How well do first-principles methods describe DyMn6Ge6 (P6/mmm)?

Volume: calculated: DFT-PBE 14.57 Å³/atom; DFT-r2SCAN 14.54 Å³/atom | lab: 14.73 Å³/atom (diffraction); 14.85 Å³/atom (diffraction)
Lattice constant a: calculated: DFT-PBE 5.187 Å | lab: 5.228 Å; 5.226 Å (diffraction); 5.208 Å (diffraction)
Lattice constant c: calculated: DFT-PBE 8.128 Å | lab: 8.163 Å